| formula | symmetry | system | method | remark | result | experimental value |
|---|---|---|---|---|---|---|
| TiRhCoZn | F-43m | - | HISS | - | mean density of states in a window of roughly ±0.2 eV centred on EF 0.052 states/eV per atom | - |
| Zr3PdNiCuAl3 | P-6 | - | r2SCAN | - | cell length a 6.654 angstrom; c lattice constant 3.913 angstrom | - |
| Ni4Zn3Ge | I4/mmm | (100) surface plane, d_slab = 7.7 Å | r2SCAN | - | computed VBM–CBM gap 0.0 eV | - |
| Ga4AlPSb4 | Imm2 | - | r2SCAN+SOC | doubtful: the gap is so narrow that the bands may be inverted | hole eff. mass (directional harmonic avg.) 0.070 m0 | - |
| ScCoTiSi2 | C2/m | - | HSE06 | - | mean density of states in a window of roughly ±0.4 eV centred on EF 0.359 states/eV per atom | - |
| Ti3WRu4 | R-3m | (11-20) surface plane, d_slab = 10.8 Å | r2SCAN+SOC | doubtful: it includes the strain energy of another functional's geometry | surface formation energy 2.4 J m-2 | - |
| Y2Au2In | P4/mbm | - | PBEsol | - | mean density of states in a window of roughly ±0.4 eV centred on EF 0.578 states/eV per atom | - |
| Co | R-3m | (0001) surface plane, d_slab = 6.7 Å | r2SCAN | - | surface formation energy 2.3 J m-2 | Co (Fm-3m): mean surface energy 1.95 J/m² (solid at melting point) |
| ZnHg4Se2Te3 | Cm | - | MACE-MPA-0 (machine-learned potential) | - | ΔHf -0.3 eV atom⁻¹ | - |
| ordered In0.5Ga0.5As | P-4m2 | - | AM05 | doubtful: it includes the strain energy of another functional's geometry | ΔHf -0.3 eV atom⁻¹ | - |
| Hf2PtAl2 | P4/mbm | substitutional gallium on the aluminum site, site fraction 1/16 | r2SCAN | - | mean density of states in a window of roughly ±0.4 eV centred on EF 0.355 states/eV per atom | - |
| HfSnS3Te | Cm | - | rVV10 | - | mean density of states in a window of roughly ±0.4 eV centred on EF 0.167 states/eV per atom | - |
| W4B3 | C2/m | (010) surface plane, d_slab = 7.7 Å | r2SCAN | - | mean density of states in a window of roughly ±0.2 eV centred on EF 0.529 states/eV per atom | - |
| Ga6AlAs6Sb | R3m | neutral Ga vacancy (site 6 of 6), 42-atom cell, from the pure elements | HSE06 | doubtful: it includes the strain energy of another functional's geometry | formation enthalpy 2.6 eV | - |
| anti-bixbyite Zn3N2 | - | substitutional sulfur on the nitrogen site (site 2 of 2), site fraction 1/16 | r2SCAN | - | computed electronic gap between occupied and empty levels 0.000 eV | - |
| Fe3Ga | - | thin (10-10)-oriented layer, ~13 Å thick, outermost Fe replaced by Ti | PBEsol | doubtful | magnetization M 1.2 Bohr magnetons per atom | - |
| La3Au3AsP2H3 | R3 | - | r2SCAN | - | calculated density 8.761 g/cm3; average nearest-neighbor distance 2.157 angstrom; cell length a 7.422 angstrom; c lattice constant 13.68 angstrom; avg. distance from As to its 3 NNs 2.662 angstrom; avg. distance from P to its 3 NNs 2.488 angstrom | - |
| SrCuTaS4 | P21/m | - | PBEsol | without LO-TO splitting | ω_max(Γ) 447 1/cm | - |
| cubic perovskite BaZrO3 | - | substitutional yttrium on the barium site, site fraction 1/8 | rev-vdW-DF2 | - | computed largest eigenvalue gap in the neighborhood of the Fermi level 3.481 eV; computed electronic gap between occupied and empty levels 0.000 eV | undoped BaZrO3 (perovskite, Pm-3m): band gap 5.0 eV (powder, optical spectroscopy) |
| Cu2ZnSnS2Te2 | Fmm2 | - | PET-MAD-S 1.6 (machine-learned potential) | - | volume per atom 24 Å^3/atom | - |
| CaRhCoP2 | I-4m2 | - | PBEsol+DMFT | - | highest long-lived on-site d-electron moment in the paramagnetic (PM) phase 0.374 μ_B; largest equal-time local magnetic moment of any d shell 1.406 μ_B; quasiparticle mass enhancement 1.468 | - |
| Cr3Pd2 | I4/mmm | (110) surface plane, d_slab = 5.9 Å | PBEsol | doubtful | mean density of states in a window of roughly ±0.2 eV centred on EF 1.024 states/eV per atom; electron spin polarization in an energy window around EF 15.88 %; maximum atom-resolved spin moment 0.940 μ_B | - |
| LiNi2Si | - | thin (110)-oriented layer, ~10 Å thick, outermost Li replaced by Cd | HSE06 | - | computed VBM–CBM gap 0.0 eV | - |
| LuCu6O8 | Fm-3m | substitutional silver on the copper site, 8.33% Ag substitution | r2SCAN-L | - | mean density of states in a window of roughly ±0.4 eV centred on EF 0.447 states/eV per atom | - |